| Crystal | Symmetry | System | experiment | Theory | Remark | Result |
|---|---|---|---|---|---|---|
| C2H12Ga2N2 | P2_1/c, No. 14 | - | - | rMS-RPBEl | doubtful | harmonic mean of the directional hole effective masses 2.585 mₑ |
| MnFe5Ga4 | P4/mmm, No. 123 | - | - | DFT-PBEsol | - | lattice parameter a 2.845 Å; unit-cell edge length c 14.33 Å; calculated density 8.779 g/cm^3; mean nearest-neighbour distance 2.461 Å; shortest center-to-vertex distance in the Fe coordination polyhedron 2.411 Å |
| MgLaAu2Zn2 | C2/m | - | - | DFT-r2SCAN | - | bulk elastic modulus 85 GPa |
| BiSbTe | P4/nmm, No. 129 | - | - | DFT-PBEsol | - | atomic volume 29.7 Å³/atom |
| RuCu3Al8 | C222 | - | - | DFT-r2SCAN | - | lattice parameter a 4.901 Å; lattice parameter b 8.438 Å; unit-cell edge length c 8.543 Å; calculated density 4.771 g/cm^3; mean nearest-neighbour distance 2.514 Å; shortest center-to-vertex distance in the Cu coordination polyhedron 2.451 Å |
| Ca5CrNi2O8 | P4/mmm, No. 123 | - | - | DFT-PBEsol | - | electronic DOS in a window of about ±0.4 eV centered on the Fermi energy 0.380 states/eV per atom; near-E_F spin polarization -11.60 %; Voigt–Reuss–Hill shear modulus 67.44 GPa; Young's modulus (Voigt–Reuss–Hill average) 173.4 GPa; C11 252.7 GPa; C12 74.09 GPa |
| C6H3Cl2NO2 | P2_1/m, No. 11 | at 2 GPa | - | GW (G₀W₀@r2SCAN) | - | calculated energy band gap 4.65 eV |
| ScInS2 | P-3m1, No. 164 | - | - | DFT-PBEsol | - | lowest Γ-point phonon frequency excluding acoustic modes (imaginary reported as negative) 36.57 1/cm |
| MnRu2Ga | R-3m, No. 166 | (10-10)-plane biaxial strain: +1.5%, cell clamped out of plane | - | HSE12s | - | net magnetization 0.00 μB/atom |
| AgCd2InS4 | I-42m, No. 121 | - | - | PET-MAD-S 1.6+D3(BJ) (machine-learned potential) | - | bulk elastic modulus 60 GPa |
| Co6NiSn2Si2 | P3m1, No. 156 | lattice parameters set to Co6NiGe2Si2 values | - | mBEEF | - | net magnetization 0.46 μB/atom |
| Ir2PbB2 | I4/mmm, No. 139 | lattice parameters set to Ir2GaB2 values | - | DFT-PBEsol | - | electronic DOS in a window of about ±0.2 eV centered on the Fermi energy 0.366 states/eV per atom |
| K5CuO2Te | P4/mmm | - | - | SevenNet-0 (machine-learned potential) | - | bulk elastic modulus 20 GPa |
| Al3BP4 | R3m, No. 160 | - | - | DFT-HSE06 | - | calculated density 2.452 g/cm^3; mean nearest-neighbour distance 2.215 Å; lattice parameter a 3.704 Å; unit-cell edge length c 36.87 Å; mean first-shell distance at the P site 2.276 Å |
| La4Ag2PbGa | R-3m, No. 166 | - | - | PET-OMat-S (machine-learned potential) | - | lowest Γ-point phonon frequency excluding acoustic modes (imaginary reported as negative) 33.80 1/cm |
| TiCu2Al | Fm-3m | - | a = 6.024 Å (diffraction) | DFT-r2SCAN | - | lattice parameter a 5.984 Å; calculated density 6.260 g/cm^3; mean nearest-neighbour distance 2.591 Å |
| CoPtNi2Si5 | Imm2, No. 44 | +3% equibiaxial strain in (001) | - | DFT-r2SCAN | - | electronic DOS in a window of about ±0.2 eV centered on the Fermi energy 0.379 states/eV per atom; strain-induced change in total energy 12.32 meV/atom; average in-plane normal stress (+ tensile, − compressive) 5.003 GPa |
| Sn6CSe2 | C2/m, No. 12 | - | - | DFT-PBEsol | - | ΔH_f 0.17 eV/atom |
| HAlSO5 | C2/c | - | a = 7.111, b = 7.031, c = 7.009 Å (single crystal, single-crystal X-ray diffraction, on the paper's own axes) | DFT-HSE06 | - | lattice parameter a 7.087 Å; lattice parameter b 7.126 Å; unit-cell edge length c 7.007 Å; calculated density 3.005 g/cm^3; mean nearest-neighbour distance 1.383 Å; angle β between the conventional lattice vectors a and c 119.0 ° |
| La2Au6Al | P-3m1, No. 164 | +1.6% strain along [0001], no Poisson relaxation | - | DFT-PBEsol | - | electronic DOS in a window of about ±0.2 eV centered on the Fermi energy 0.456 states/eV per atom; tension-positive uniaxial stress 2.228 GPa |
| β-SnSe | - | - | SnSe (Pnma): smallest direct gap 1.3 eV | DFT-r2SCAN | - | calculated smallest valence-to-conduction band gap at the same k-point 0.591 eV |
| Mg2Co10As3P | C2, No. 5 | - | - | DFT-HSE06 | doubtful: it relaxed to a cell whose proportions differ from the given one's by over 8% | atomic volume 14.6 Å³/atom |
| SrLaPt2P2 | P-3m1, No. 164 | - | - | PET-OMat-S (machine-learned potential) | - | atomic volume 21.9 Å³/atom |
| C10H10AuN2Se8 | P-1 | - | - | rVV10 | - | lowest Γ-point phonon frequency excluding acoustic modes (imaginary reported as negative) 22.52 1/cm |